Calculated properties

Calculations on SrZnWO5 in C2/c with HISS (remark: doubtful) yield a me* of 1.35 m0.

Calculations on monoclinic CsHI2 in C2/c with TASK yield a me* of 1.24 m0.

Calculations on triclinic WSnS4 in P1 with HSE06 yield an electronic density of states near the Fermi level (within about 0.4 eV) of 0.228 states/eV per atom.

With r2SCAN+rVV10, we obtain for monoclinic ordered HgPbAs0.5PSb0.5 in C2 a calculated E_gap of 0.00 eV.

Calculations on triclinic RuLaBa2O6 in P-1 (under biaxial strain of -0.5% in the (100) plane) with MACE-MPA-0+D3(BJ) (machine-learned potential) (remark: not the ground state) yield a frequency of the lowest Γ-point optical mode (negative values denote imaginary frequencies) of 47.86 1/cm.

With LDA, we obtain for trigonal WAlGaO6 in P-31c a mean electronic dielectric constant ε∞ of 5.278, a direction-averaged n(0) of 2.297 and an extraordinary minus ordinary refractive index of -0.148.

With PBEsol, we obtain for hexagonal iron carbodiimide in P-6m2 a volume of 9.7 Å3/atom. Experimentally, FeCN2 (P63/mmc) has a volume of 10.87 Å³/atom (293 K, diffraction).

With PET-MAD-S 1.6 (machine-learned potential), we obtain for tetragonal Ga2CuRu in P4/mmm a frequency of the lowest Γ-point optical mode (negative values denote imaginary frequencies) of 84.49 1/cm.

With PBEsol, we obtain for tetragonal ZnCu6Mo in P4/mmm an elastic tensor component C33 of 189.3 GPa, an elastic tensor component C44 of 102.5 GPa, a Poisson's ratio νH in the Hill approximation of 0.359, a longitudinal sound speed in the polycrystalline material of 5.105 km s⁻¹, a S-wave velocity of the polycrystalline material of 2.396 km s⁻¹ and an elastic Debye temperature θD of 348.9 K.

With HSE06, we obtain for rhombohedral ordered In0.4Al0.6N in R-3m a calculated E_gap of 3.59 eV.

With r2SCAN, we obtain for rhombohedral ordered ZnS0.4Se0.4Te0.2 in R3m (remark: without LO-TO splitting) a highest Γ-point phonon frequency of 330 1/cm.

Calculations on monoclinic Sr3Ba3P3ICl2 in Cm (under biaxial strain of -3.6% in the (001) plane) with HSE12 yield a calculated minimum direct band gap of 2.253 eV, an E_strain of 18.49 meV atom⁻¹ and a mean in-plane normal stress in the tension-positive convention of -2.457 GPa.

Calculations on FeCo4Mn in P6/mmm (-1.2% uniaxial strain along [0001]) with PBEsol (remark: doubtful) yield an electronic density of states near the Fermi level (within about 0.2 eV) of 1.042 states/eV per atom, a spin polarisation of the electronic states near the Fermi level of -29.43 %, a max. atomic spin moment ms of 2.694 μ_B, an E_strain of 1.868 meV atom⁻¹ and an axial stress under uniaxial loading (tensile positive) of -4.689 GPa.

With PET-MAD-S 1.6 (machine-learned potential), we obtain for monoclinic Na2FrI2Br in Cm a B0 of 14 GPa.

With r2SCAN, we obtain for PbCdSn2Te4 in P2/m (-0.8% uniaxial strain along [001]) a maximum distance from Te to its first-shell neighbors of 3.226 Å and a mean lateral strain ε_lat of 0.265 %.

Calculations on MAX-phase GaZr2C with SevenNet-0 (machine-learned potential) yield an isotropic shear modulus μ (Hill approximation) of 42.06 GPa, a VRH-averaged elastic modulus E of 113.0 GPa, an elastic tensor component C11 of 171.5 GPa, an elastic tensor component C12 of 81.14 GPa, an elastic tensor component C13 of 101.5 GPa and an elastic tensor component C33 of 174.9 GPa.

Calculations on tetragonal GaZn2La3 in P4/mmm with r2SCAN+D3(BJ)-ATM yield an electronic density of states near the Fermi level (within about 0.2 eV) of 1.011 states/eV per atom.

With r2SCAN, we obtain for trigonal Ga2Pt2ScCa in P-3m1 (lattice fixed to that of SrScPt2Ga2) an electron-phonon resistivity at 300 K of 26.6 uOhm cm.

With SevenNet-0 (machine-learned potential), we obtain for hexagonal CuPdLa2Ge2 in P-6m2 (+0.8% uniaxial strain parallel to [1-100]) (remark: without LO-TO splitting) a highest Γ-point phonon frequency of 186 1/cm.

With r2SCAN, we obtain for BaSr2PbSb2O in I4mm a volume of 31.2 Å3/atom.

Calculations on rhombohedral Ti2FeLiO6 in R3 with PBEsol+DMFT (remark: not the ground state) yield a highest long-lived on-site d-electron moment in the paramagnetic (PM) phase of 4.665 μ_B and a maximum instantaneous local moment of a d shell of 4.699 μ_B.

With MACE-MPA-0 (machine-learned potential), we obtain for tetragonal Ni5SiP in P4/mmm (remark: without LO-TO splitting) a highest Γ-point phonon frequency of 393 1/cm.

With r2SCAN, we obtain for monoclinic TaLuSe4 in P2/c (remark: without LO-TO splitting) a highest Γ-point phonon frequency of 267 1/cm.

Calculations on tetragonal WZrGeSi3 in P4mm with r2SCAN+SOC yield an electronic density of states near the Fermi level (within about 0.2 eV) of 0.256 states/eV per atom.